Simulation summary

[r2SCAN+rVV10] CsCoCl4 (C2/c, no. 15): volume = 29 A^3/atom
[DFT (PBE)] Cs2HgTe2 (Pbam, no. 55): magnetic moment per atom = 0.0 μB/atom
[r2SCAN meta-GGA] LiVO2F2 (P21/m, no. 11): volume = 11 A^3/atom
[r2SCAN meta-GGA] GdRhIn (P-62m, no. 189): volume = 21 A^3/atom; vs experimental value: volume 21.29 Å³/atom (diffraction)
[DFT (PBE)] cubic CuIr2S4: magnetic moment per atom = 0.0 μB/atom
[r2SCAN meta-GGA] ScAlSi (Cmcm, no. 63): volume = 17 A^3/atom
[r2SCAN meta-GGA] hexagonal ReB2 (P63/mmc): magnetic moment per atom = 0.0 μB/atom
[PBEsol+DMFT at 600 K with a fixed double counting] LuNi4C (P6/mmm, no. 191): proportion of states on the magnetic ions at the poorer edge of the DMFT band gap, defined as 0 if the gap is absent or set by a broad band = 0.0 %
[r2SCAN meta-GGA] Ti3Al (Fm-3m, no. 225): formation energy = -0.2 eV atom⁻¹; vs experimental value: Ti3Al (P63/mmc): formation enthalpy -100 kJ/mol
[r2SCAN meta-GGA] RbSrPaO4 (I4mm, no. 107): volume = 18 A^3/atom
[r2SCAN meta-GGA] Ti4MnGa3 (I4/mcm, no. 140), no spin: volume = 15 A^3/atom
[DFT (PBE)] V3GaB5 (P-6m2): formation energy = -0.7 eV atom⁻¹